DFT results

At the r2SCAN level, CrB-type tantalum monoboride (shear strain of +3% between the [100] and [010] directions) shows a DOS within ~0.2 eV of E_F of 0.199 states/eV per atom, a mean magnitude of the group velocity on the Fermi surface of 6.796 10⁵ m/s, a total energy per atom referenced to zero strain of 7.799 meV/atom and a tangential stress of 7.476 GPa.
According to HSE06, HfCoNiSi2 (I-4m2) has an elastic stiffness c13 of 127.2 GPa, an elastic stiffness c33 of 294.2 GPa, an elastic stiffness c44 of 113.9 GPa, a maximum local spin moment of 1.482 Bohr magnetons, a Hill-averaged Poisson ratio of 0.260 and a polycrystalline longitudinal sound velocity of 6.000 km/s.
According to PBEsol+SOC, gadolinium indate (GdInO3) (R-3c, no. 167) (remark: doubtful) has a hole effective mass m_h* harmonically averaged over directions of 1.356 m_e.
At the r2SCAN level, B3 zinc oxide (+1.2% uniaxial deformation along [001]) (remark: without LO-TO splitting) shows a highest phonon wavenumber at q = 0 (without LO–TO splitting) of 395 cm⁻¹. When ZnO (P63mc) is measured, the highest zone-centre phonon is 552 cm⁻¹ (the silent B1 mode, at 10 K, by inelastic neutron scattering, on a single crystal).
According to PBEsol, Cs2Na3LiSbAs (Pm) has a hole effective mass m_h* harmonically averaged over directions of 0.824 m_e, a shear modulus (VRH average) of 7.01 GPa, an isotropic Young's modulus in the Voigt–Reuss–Hill (VRH) scheme of 18.04 GPa, a Hill-averaged Poisson ratio of 0.287 and a polycrystalline longitudinal sound velocity of 2.666 km/s.
At the HSE06 level, ordered CaSe0.25Te0.75 (R3m, no. 160) shows a ΔH_f of -1.66 eV atom⁻¹.
At the LDA level, Ga2PdCaSi (Imm2, no. 44) shows a DOS within ~0.2 eV of E_F of 0.318 states/eV per atom.
At the HISS level, GaNi2Ag (P4/mmm, no. 123) shows a wavenumber of the lowest-lying optical phonon at the Brillouin zone centre (negative if imaginary) of 104.5 cm⁻¹.
At the r2SCAN+D4 level, CuBS2 (I-42d) shows a ΔH_f of -0.52 eV atom⁻¹.
According to r2SCAN, AlK2F6 (P-3m1, no. 164) has a ΔH_f of -3.09 eV atom⁻¹.
According to PBEsol, AlGa3PAs3 (Pmm2, no. 25) ((001) in-plane biaxial strain of +1.5%) has a mean atomic volume of 22.4 Å³ per atom.
At the r2SCAN level, AlGaIn2O6 (P-6m2, no. 187) (remark: doubtful) shows a hole effective mass m_h* harmonically averaged over directions of 1.940 m_e.
According to PBEsol, Co3Si (Pm-3m, no. 221) ((111) in-plane biaxial strain of +1.5%) has a magnetization M of 0.31 μ_B/atom.
According to GFN1-xTB (tight binding), Mo3S3Se2Te (Cm) (remark: doubtful: it relaxed to a cell whose proportions differ from the given one's by over 8%) has a calculated bandgap of 1.11 eV.
According to optPBE-vdW, TlCaSCl (R3m, no. 160) has a ΔH_f of -1.79 eV atom⁻¹.
According to PBEsol, Al10MoNb (P312, no. 149) has a wavenumber of the lowest-lying optical phonon at the Brillouin zone centre (negative if imaginary) of 140.2 cm⁻¹, a phonon resistivity ρ_ph perpendicular to c at room temperature of 23.38 uOhm cm, a phonon-limited electrical resistivity ρ_c at room temperature of 42.39 uOhm cm, an electron-phonon interaction constant lambda of 0.379 and an electronic mean free path at room temperature of 11.48 nm.